{"formula": "Ga2CS(11-20) surface", "sg": "No. 160", "case": "3.5 Å thick layer", "xc": "DFT (PBE)", "mean distance to the nearest neighbour [Å]": 2.037, "distance between the film's outermost nuclei [Å]": 2.002, "shortest distance between two atoms [Å]": 1.938}
{"formula": "Cd3S2Se", "sg": "C2", "case": "Bi substituting for Se, 1 in 4", "xc": "PBE+D3(BJ)", "remark": "doubtful: it includes the strain energy of another functional's geometry", "substitution energy [eV]": 2.34}
{"formula": "alpha-SnS", "sg": "Pnma", "xc": "PBE0@PBE", "calculated smallest direct gap [eV]": 2.190, "observed": "smallest direct gap = 1.5 eV (orthorhombic alpha)"}
{"formula": "LaSc3N4", "sg": "Cmmm", "case": "neutral Sc vacancy (site 2 of 2), 32-atom cell, from the pure elements", "xc": "DFT (r2SCAN)", "remark": "doubtful: it includes the strain energy of another functional's geometry", "formation energy [eV]": 10.05}
{"formula": "Ag2AlGaTe4", "sg": "No. 82", "case": "Co substituting for Al, on 1 of 4 sublattice sites", "xc": "PET-OMat-S+D3(BJ) (machine-learned potential)", "substitution energy [eV]": 1.75}
{"formula": "Hf3NbC4", "sg": "No. 166", "xc": "DFT (r2SCAN)", "lattice constant a [Å]": 3.250, "lattice constant c [Å]": 31.87}
{"formula": "Ge2Si", "sg": "No. 6", "case": "neutral Si vacancy (site 1 of 4), 24-atom cell, Si-rich growth conditions", "xc": "DFT (PBEsol)", "remark": "doubtful: it includes the strain energy of another functional's geometry", "formation energy [eV]": 2.12}
{"formula": "Al2NP", "sg": "No. 160", "xc": "DFT (PBEsol)", "lattice constant a [Å]": 3.452, "lattice constant c [Å]": 17.41}
{"formula": "ordered Sn0.75Si0.25C", "sg": "No. 215", "xc": "PBEsol+D3(BJ)", "volume [Å³ per atom]": 14.3}
{"formula": "ordered NiGe0.5Si0.5(010) surface", "sg": "No. 26", "case": "11.2 Å thick layer", "xc": "DFT (LDA)", "mean distance to the nearest neighbour [Å]": 2.260, "distance between the film's outermost nuclei [Å]": 9.697, "shortest distance between two atoms [Å]": 2.197}
{"formula": "GaAlO3", "sg": "No. 155", "case": "Cl substituting for O (site 1 of 2), on 1 of 24 sublattice sites", "xc": "DFT (PBEsol)", "substitution energy [eV]": 6.91}
{"formula": "WSSe", "sg": "No. 164", "case": "2D sheet, 3L", "xc": "vdW-DF-cx", "remark": "doubtful", "ionization potential [eV]": 5.17}
{"formula": "Nb2CN(11-20) surface", "sg": "No. 166", "case": "7.9 Å thick layer", "xc": "DFT (PBE)", "density of states within about 0.2 eV of the Fermi level [states/eV per atom]": 0.416}
{"formula": "CoNi3Si8", "sg": "No. 47", "case": "neutral Si vacancy (next to 1 Co and 3 Ni), 24-atom supercell", "xc": "DFT (LDA)", "mean outward shift of the defect site's first shell of neighbours [Å]": 0.033, "largest shift of a host atom [Å]": 0.061}
{"formula": "WMo3S8", "sg": "P1", "case": "Sc substituting for Mo (site 2 of 3), 1 in 12", "xc": "DFT (PBEsol)", "remark": "doubtful", "net spin moment of the cell [μB]": 0.287, "largest spin moment on one atom [μB]": 0.042}
{"formula": "W3Mn(0001) surface", "sg": "No. 166", "case": "5.3 Å thick layer", "xc": "DFT (LDA)", "mean distance to the nearest neighbour [Å]": 2.438, "distance between the film's outermost nuclei [Å]": 3.866, "shortest distance between two atoms [Å]": 2.304}
{"formula": "CdHgSTe", "sg": "No. 3", "case": "Bi substituting for Te (next to 2 Cd and 2 Hg), on 1 of 6 sublattice sites", "xc": "PBE+D4", "remark": "doubtful: it includes the strain energy of another functional's geometry", "substitution energy [eV]": 1.07}
{"formula": "MgTaNbO6(101) surface", "sg": "No. 113", "case": "8.4 Å thick layer", "xc": "hybrid DFT (HSE06)", "electron affinity [eV]": 4.63}
{"formula": "PtCuO2", "sg": "No. 53", "xc": "DFT (PBEsol)", "volume [Å³ per atom]": 11.7}
{"formula": "Al2GaSb3", "sg": "No. 9", "xc": "PET-OMAD-S (machine-learned potential)", "volume [Å³ per atom]": 28.9}
{"formula": "B1 ZrN(110) surface", "case": "11.4 Å thick layer", "xc": "SevenNet-l3i5 (machine-learned potential)", "surface energy [J/m²]": 2.25}
{"formula": "HfZrTiN3", "sg": "No. 156", "case": "C substituting for N (next to 3 Hf and 3 Ti), on 1 of 12 sublattice sites", "xc": "DFT (PBEsol)", "density of states within about 0.4 eV of the Fermi level [states/eV per atom]": 0.323}
{"formula": "SnSi2Ge3", "sg": "No. 156", "case": "neutral Si vacancy (site 2 of 2), pure-element reservoirs, 24-atom supercell", "xc": "PET-MAD-S 1.6 (machine-learned potential)", "formation energy [eV]": 2.62}
{"formula": "SrFCl", "sg": "No. 194", "xc": "HSE06@PBE", "calculated smallest direct gap [eV]": 7.114}
{"formula": "BaLaAl2Si2", "sg": "P6/mmm", "case": "neutral Si vacancy, 36-atom cell", "xc": "DFT (PBEsol)", "density of states within about 0.4 eV of the Fermi level [states/eV per atom]": 0.545}
{"formula": "Be2Zn3Se2Te3", "sg": "No. 8", "case": "Bi substituting for Te (site 2 of 3), on 1 of 9 sublattice sites", "xc": "DFT (LDA)", "remark": "doubtful: the moment doesn't fit the electron count, so bands are partly filled on this k-mesh", "net spin moment of the cell [μB]": 0.504, "largest spin moment on one atom [μB]": 0.079}
{"formula": "4H-Ge(0001) surface", "sg": "No. 194", "case": "H-passivated thin film, t = 6.6 Å", "xc": "DFT (PBE)", "calculated smallest direct gap [eV]": 0.708}
{"formula": "Sn2GeSe6", "sg": "No. 162", "xc": "SevenNet-0+D3(BJ) (machine-learned potential)", "lowest optical phonon at the zone centre (negative if imaginary) [cm⁻¹]": 39.52}
{"formula": "MnP-type ZrTe(010) surface", "case": "5.7 Å thick layer", "xc": "DFT (PBE)", "surface energy [J/m²]": 0.89}
{"formula": "ordered Si0.5Sn0.5(100) surface", "sg": "No. 25", "case": "H-passivated thin film, t = 10.5 Å", "xc": "DFT (PBEsol)", "surface energy relative to the bulk and H2 molecules [J/m²]": 0.228}
{"formula": "gray tin (Sn)", "xc": "DFT (r2SCAN)", "volume [Å³ per atom]": 35.4, "observed": "volume = 34.19 Å³/atom (diffraction)"}
{"formula": "BiSbTe3", "sg": "No. 10", "xc": "PBE+D3(BJ)", "mean distance from Bi to its 6 nearest neighbours [Å]": 3.140, "mean distance from Sb to its 6 nearest neighbours [Å]": 3.087}